Simulation summary

| crystal | symmetry | case | theory | remark | E_vac − E_CBM [eV] | lab value |
|---|---|---|---|---|---|---|
| sodium tetrathioarsenate(001) slab | I-43m | 10.5 Å thick film | GGA-PBEsol | - | 4.22 | - |
| GaAlAsSb(11-20) slab | P3m1 | 6.2 Å thick film | LAK | - | 4.54 | - |
| gallium(III) arsenide(110) slab | - | 14.2 Å thick film | LDA | - | 4.34 | electron affinity 4.07 eV (single crystal, (110) face, photoelectric threshold minus gap) |
| ordered In0.5Ga0.5S | - | freestanding sheet | HSE | doubtful | 4.28 | - |
| PbBr2 | P63mc | sheet, 2 layers | HSE06@PBE | - | 4.00 | - |
| tetragonal rutile stannic oxide(001) slab | - | 4.8 Å thick film | vdW-DF-cx | - | 5.80 | SnO2 (P42/mnm): electron affinity 4.9 eV |
| In2PAs | I-42d | (110) surface, 8.5 Å film | PBE+D3(BJ) | - | 3.76 | - |
| Al3P2As(11-20) slab | P3m1 | 9.8 Å thick film | LDA | - | 4.90 | - |
| cubic rubidium tetrahydroborate(001) slab | F-43m | 13.9 Å thick film | PBE+D3 | - | 0.92 | - |
| ordered Cd0.5Zn0.5Se(11-20) slab | R3m | 4.1 Å thick film | HSE06@PBE | - | 3.38 | - |
| cesium strontium chloride(110) slab | Cmcm | 12.4 Å thick film | HSE06@PBE | - | 1.62 | - |
| Mo3TeSe5 | - | freestanding sheet | PW91 | doubtful | 3.64 | - |
| Ca2NBr | R-3m | (11-20) surface, 3.7 Å film | HSE06@PBE | - | 1.67 | - |
| rutile TiO2 | P42/mnm | (001) surface, 5.9 Å film | LDA | - | 4.56 | TiO2 (rutile, P42/mnm): electron affinity 3.9 eV (approximate) |
| Sn4S5Se3 | Pm | sheet, 1 layer | PBE+D3(BJ) | doubtful | 5.14 | - |
| Ga2AlP2As(010) slab | Cm | 3.9 Å thick film | GGA-PBEsol | - | 3.80 | - |
| 2H-gallium(III) phosphide(10-10) slab | - | 6.6 Å thick film | HSE06@PBE | - | 3.59 | GaP (cubic, F-43m): electron affinity 4 eV |
| aluminium antimonide(110) slab | - | 17.6 Å thick film | HSE06@PBE | - | 3.85 | electron affinity 3.6 eV (single crystal, (110) face, 300 K) |
| gamma-InSe | R3m | sheet, 1 layer | LDA | - | 4.76 | InSe (layered, R3m): electron affinity 4.45 eV (few layers) |
| Ge5Si(100) slab | I-4m2 | 8.1 Å layer with hydrogen surface passivation | LDA | - | 3.73 | - |
| ordered Ge0.5Si0.5O2(010) slab | Cmmm | 6.1 Å thick film | GGA-PBEsol | - | 5.44 | - |
| stannous oxide | - | freestanding sheet | GGA-PBEsol | - | 2.53 | - |
| CsPbBr3 | I4/mcm | (100) surface, 4.0 Å film | GGA-PBE | - | 3.68 | - |
| CdSiCl6 | R3 | freestanding sheet, thickness of 2 layers | LDA | doubtful | 4.21 | - |